DFT results

crystal  system  observed  method  result
beta-SiC  [110] axis strained uniaxially by +0.75%  unstrained SiC (F-43m): volume 10.35 Å³/atom (diffraction)  PET-MAD-S 1.6+D3(BJ) (machine-learned potential)  volume 10 Å³ per atom
Ga1 In1 S1 Se1  two-dimensional structure, +3% in-plane biaxial strain  -  PBEsol  calculated band gap 1.2 eV